Computed values

## Sc3InAl2N6 in P-3m1
rSCAN results
theoretical band gap: 1.55 eV

## tetragonal hafnium oxide
LDA results
theoretical band gap: 4.55 eV
measured: HfO2 (monoclinic, P21/c): band gap 5.7 eV

## α-silver gallium oxide, uniaxially strained by -3% along [0001]
HSE06 results
theoretical band gap: 2.23 eV
measured: unstrained AgGaO2 (R-3m): optical gap 2.38 eV (optical onset)

## MgTa2Ti in P4/mmm
PBEsol+DMFT results
theoretical band gap: 0.00 eV